Within MS0, PbFCl-type CeOCl is found to have a net spin moment of 0.3 Bohr magnetons per atom.
Within DFT-r2SCAN, tetragonal FePtNi2 (100) [I-4m2] (7.3 Å thin film) is found to have a net spin moment of 1.3 Bohr magnetons per atom.
orthorhombic HfZrMn3Ge4 [Fmm2] was studied in DFT-r2SCAN, where its net spin moment equals 0.6 Bohr magnetons per atom.
L12 VCo3 (111) (4.0 Å thin film) was studied in DFT-PBEsol (remark: doubtful), where its net spin moment equals 0.6 Bohr magnetons per atom.
orthorhombic FeCo2SiGe [Pmma] was studied in optB86b-vdW, where its net spin moment equals 0.4 Bohr magnetons per atom.
Within DFT-HSE06, hexagonal CrAl3 (0001) [P63/mmc] (6.8 Å thin film) is found to have a net spin moment of 0.9 Bohr magnetons per atom.
Within HSEsol, tetragonal Nb5CrMn4 (110) [P4/mmm] (8.6 Å thin film) is found to have a net spin moment of 0.7 Bohr magnetons per atom.
Within DFT-HSE06, monoclinic Sr2MnBiO6 [C2/m] is found to have a net spin moment of 0.4 Bohr magnetons per atom.
tetragonal WCo4 [I4/m] was studied in MS0, where its net spin moment equals 1.0 Bohr magnetons per atom.
Within DFT-r2SCAN, monoclinic Mn6Sn2CN [C2/m] is found to have a net spin moment of 2.0 Bohr magnetons per atom.
Within DFT (LDA), the (110) surface of bcc Fe [Im-3m] (5.9 Å film) is found to have a net spin moment of 2.1 Bohr magnetons per atom.
Within DFT-PBEsol, hexagonal TiCo3 (0001) [P63/mmc] (6.2 Å thin film) is found to have a net spin moment of 0.7 Bohr magnetons per atom.
Within DFT-r2SCAN, tetragonal NdIrP (110) [I41md] (4.3 Å thin film) is found to have a net spin moment of 1.1 Bohr magnetons per atom.
Na2UO3 [C2/m] was studied in optB86b-vdW+U+SOC, where its net spin moment equals 0.3 Bohr magnetons per atom.
Within optB86b-vdW, tetragonal LaCo2As2 (101) [I4/mmm] (11.2 Å thin film) is found to have a net spin moment of 0.2 Bohr magnetons per atom.
Within DFT-r2SCAN, tetragonal TaCo8 (110) [I4/mmm] (10.6 Å thin film) is found to have a net spin moment of 1.4 Bohr magnetons per atom.
Within DFT-HSE06, the (100) surface of Fe3Ir [Pmmn] (4.0 Å film) is found to have a net spin moment of 2.6 Bohr magnetons per atom.
tetragonal MnCo3Ga4 (110) [P4/mmm] (3.9 Å thin film) was studied in DFT-HSE06, where its net spin moment equals 1.1 Bohr magnetons per atom.
hexagonal Mn5Co (10-10) [P-62m] (11.1 Å thin film) was studied in DFT-PBEsol (remark: doubtful), where its net spin moment equals 0.6 Bohr magnetons per atom.
Within DFT (LDA), trigonal BaV2CoO8 (10-10) [P-3] (4.5 Å thin film) is found to have a net spin moment of 0.1 Bohr magnetons per atom.
tetragonal NbFeNi2 (100) [I4/mmm] (7.2 Å thin film) was studied in DFT-r2SCAN, where its net spin moment equals 0.5 Bohr magnetons per atom.
ZrTiVSe6 [Cm] was studied in HSE06+D3(BJ), where its net spin moment equals 0.2 Bohr magnetons per atom.
Within DFT-r2SCAN, L21 MnFe2Ge is found to have a net spin moment of 1.4 Bohr magnetons per atom. When MnFe2Ge (hexagonal DO19, P63/mmc) is measured, the saturation moment per atom is 1.212 μB (5 K, vibrating sample magnetometry).
orthorhombic VCr3Fe5 [Imm2] was studied in DFT-PBEsol, where its net spin moment equals 1.0 Bohr magnetons per atom.